DFT results

With r²SCAN+rVV10, we obtain for GeSTe [P2$_1$/c] an average volume per atom of 29.5 Å³ per atom.

Calculations on K$_4$O$_4$Pb [P$\bar{1}$] with r2SCAN yield an average volume per atom of 20.8 Å³ per atom. In experiments on it, the volume is 20.79 Å³/atom (diffraction).